Task: estimate the DFT-r2SCAN result for tetragonal LaMnAu2 (P4/mmm) (+2% biaxial strain in the (001) plane).
Answer: magnetic moment 1.05 Bohr magnetons per atom

Task: estimate the LAK result for orthorhombic FeNi2 (Cmmm).
Answer: magnetic moment 1.51 Bohr magnetons per atom
As measured, FeNi2 (alloy, Fm-3m) has a saturation moment per atom of 1.444 μB (2 K, SQUID).